Calculations on Al1 Cu2 Pt1 (space group R3̄m) with EAM (force field) (remark: doubtful: it relaxed to a cell whose proportions differ from the given one's by over 8%) yield a G_Hill of 35.48 GPa, an E_VRH of 96.38 GPa, a stiffness matrix element C11 of 185.1 GPa, a stiffness matrix element C12 of 97.47 GPa, a stiffness matrix element C13 of 68.01 GPa and a stiffness matrix element C33 of 185.9 GPa. With HSE, we obtain for scandium monophosphide (space group P6₃mc) (constrained to the InP lattice) a theoretical minimum direct band gap of 2.798 eV. In the lab, unstrained ScP (Fm-3m) shows a band gap of 1.1 eV. Calculations on Cu1 Ni1 (space group P6̄m2) (-3% (0001) biaxial strain, out-of-plane dimension fixed) with LDA (remark: doubtful) yield a N(E) within ~0.2 eV of EF of 1.130 states/eV per atom. With PET-OMAD-S (machine-learned potential), we obtain for TaNb2AsO10 (space group Pm) an average volume per atom of 13.3 Å^3/atom. With GGA-PBE, we obtain for ordered Hf₀.₂₅Zr₀.₂₅Ti₀.₅S₂ (space group C2/m) a formation energy from the elements of -1.40 eV/atom. With SevenNet-0 (machine-learned potential), we obtain for ordered ZnGa₀.₅Al₁.₅O₄ (space group R3̄m) a stiffness matrix element C44 of 70.27 GPa. With GGA-PBEsol, we obtain for Bi2 Ge2 Se1 Te4 (space group Cm) (remark: doubtful: the k-points may have missed a band edge, or a crossing of bands) a theoretical energy band gap of 0.29 eV. Calculations on La1 Li1 O4 V1 (space group P4/nmm) (magnetic ordering: ferromagnetic) with HSE yield a largest single-site spin moment (m_max) of 0.742 μB. Calculations on ordered Mg₀.₅Zn₀.₅Te (space group P3m1) ((0001) plane strained biaxially by -2.4%) with LDA yield a theoretical minimum direct band gap of 1.555 eV. Calculations on Co1 Ni2 Ru1 (space group P3m1) with GGA-PBEsol yield a formation energy from the elements of 0.12 eV/atom. Calculations on Hg1 Se3 Sn1 (space group P3m1) (+1.2% uniaxial strain parallel to [112̄0]) with PBE+D3(BJ) yield a N(E) within ~0.2 eV of EF of 0.515 states/eV per atom, a strain energy of 0.529 meV atom⁻¹ and a uniaxial stress (+ tensile, − compressive) of 0.552 GPa. With GGA-PBEsol, we obtain for Mg1 O3 Ru1 (space group R3̄) a density of 5.617 g/cm^3, an average distance from each atom to its closest neighbor of 1.986 Å, a cell parameter a of 4.948 Å, a c-axis lattice parameter of 14.51 Å and a mean distance d_avg of the 6 nearest atoms from the Ru site of 1.997 Å. With LDA, we obtain for aluminium nitride a theoretical energy band gap of 4.42 eV. Measurements on AlN (P63mc) find a band gap of 6.2 eV (wurtzite, 300 K, direct). Calculations on Ti3MoSi3Ge (space group Pmm2) (+2.4% biaxial strain in the (001) plane) with PET-MAD-S 1.6 (machine-learned potential) yield an average volume per atom of 15.2 Å^3/atom. Calculations on TiNbCu4 (space group F-43m) (+2% biaxial strain in the (001) plane) with LDA yield a N(E) within ~0.2 eV of EF of 1.665 states/eV per atom, a strain energy of 6.877 meV atom⁻¹ and a direction-averaged in-plane stress σip (positive for tension) of 4.322 GPa. Calculations on Ag1 Cd1 (space group Fd3̄m) with PET-OMat-S (machine-learned potential) (remark: without LO-TO splitting) yield a top zone-centre optical mode of 125 cm⁻¹. Calculations on ordered In₀.₇₅Ga₀.₂₅Te₀.₃₇₅Se₀.₆₂₅ (space group Pm) ((001) plane strained biaxially by +1%) with r2SCAN+D3(BJ) yield a theoretical energy band gap of 0.41 eV. With GGA-PBE, we obtain for Ge2 In6 O9 Pt1 (space group Fm3̄m) ((001) plane strained biaxially by +0.5%) an average volume per atom of 14.9 Å^3/atom. When unstrained Ge2 In6 O9 Pt1 (Fm-3m) is measured, the volume is 14.14 Å³/atom (293 K, diffraction). With SevenNet-0 (machine-learned potential), we obtain for Co2 Fe6 Ni3 Pt1 (space group Pm) a G_Hill of 52.33 GPa, an E_VRH of 142.6 GPa, an isotropic Poisson ratio (VRH) of 0.363, a polycrystalline longitudinal elastic wave velocity vl of 5.008 km s⁻¹, a polycrystalline shear wave velocity of 2.324 km s⁻¹ and a Debye temperature (elastic) of 342.6 K. With GGA-PBEsol, we obtain for ordered Sn₀.₃Ge₀.₄Si₀.₃ (space group Cm) ((112̄0) plane strained biaxially by +1%) a theoretical energy band gap of 0.00 eV. With GGA-PBE, we obtain for TaNb2 (space group Fmmm) (-2.4% biaxial strain in the (001) plane) an average volume per atom of 17.9 Å^3/atom. Calculations on Hf4C3Si (space group P63/mmc) with GGA-PBEsol yield an average volume per atom of 13.7 Å^3/atom. Calculations on scandium orthoaluminate (space group R3c) with WC yield an average volume per atom of 9.8 Å^3/atom. Experiment gives ScAlO3 (Pnma) a volume of 9.30 Å³/atom (293 K, diffraction). With r²SCAN, we obtain for W2MoSi6 (space group C222) (+2.4% biaxial strain in the (100) plane) (remark: without LO-TO splitting) a top zone-centre optical mode of 402 cm⁻¹.